Computed values

- Zr₂GaN in R-3m: r2SCAN+rVV10 atomic volume 15.9 Å³/atom
- Ni₂AuPb in P4/mmm: DFT-PBEsol atomic volume 15.0 Å³/atom
- TiTe₃ in P4/mmm: SevenNet-0 (machine-learned potential) atomic volume 28.4 Å³/atom
- Zn₃S₂Te in I-4m2, [001] axis strained uniaxially by -1.5%: r2SCAN-L atomic volume 22.3 Å³/atom
- Al2Si2O7 in C2/m: DFT-PBEsol atomic volume 9.8 Å³/atom
- BaSnO₃ in R-3c: SevenNet-0 (machine-learned potential) atomic volume 14.7 Å³/atom; vs experiment: BaSnO3 (Pm-3m): volume 13.87 Å³/atom (diffraction)
- Sr2AgGa3 in Pmm2: DFT-r2SCAN atomic volume 26.0 Å³/atom
- Mg₂GeSe₄ in Fd-3m, at a pressure of 3 GPa: PBE0 atomic volume 21.8 Å³/atom
- PbSiS₂Se₂ in C2: DFT-PBEsol atomic volume 26.9 Å³/atom
- PbCd₃Zn₂Se₆ in Cm: PET-OMat-S (machine-learned potential) atomic volume 28.2 Å³/atom
- MgSnSe₂ in R-3m: PET-OMAD-S (machine-learned potential) atomic volume 23.5 Å³/atom
- ZnS2 in Pa-3: DFT-PBEsol atomic volume 17.0 Å³/atom
- La2PtTe in R-3m: optB88-vdW atomic volume 31.4 Å³/atom
- Ba4P2O in Cmce, -0.5% biaxial strain in the (001) plane: DFT-PBEsol atomic volume 30.4 Å³/atom
- ScCuTe₂ in P-42₁m: DFT-r2SCAN atomic volume 25.2 Å³/atom
- TiTaAl2 in P2/m: EAM (force field) atomic volume 17.5 Å³/atom
- D022 VPd3 in I4/mmm, -2% biaxial strain in the (001) plane: MEAM (force field) atomic volume 14.4 Å³/atom; vs experiment: unstrained VPd3 (I4/mmm): volume 14.34 Å³/atom (diffraction)
- trigonal Se in P3₁21: vdW-DF2 (remark: doubtful: it relaxed to a cell whose proportions differ from the given one's by over 8%) atomic volume 30.7 Å³/atom; vs experiment: volume 27.26 Å³/atom (diffraction)
- Ba4SeTe3 in Pmmm, at 1.5 GPa: DFT-r2SCAN atomic volume 40.5 Å³/atom
- SrPdH₆ in R-3m: PBEsol+SOC atomic volume 9.9 Å³/atom
- RhRu in Pm-3m: TPSS atomic volume 14.2 Å³/atom
- MnFe₂Pd in I4/mmm: DFT-r2SCAN (remark: not the ground state) atomic volume 13.6 Å³/atom
- GaAlP₂ in R3m, at a pressure of 4.5 GPa: DFT-r2SCAN atomic volume 19.5 Å³/atom
- BaPtAs2 in P2/m: HISS+SOC atomic volume 25.3 Å³/atom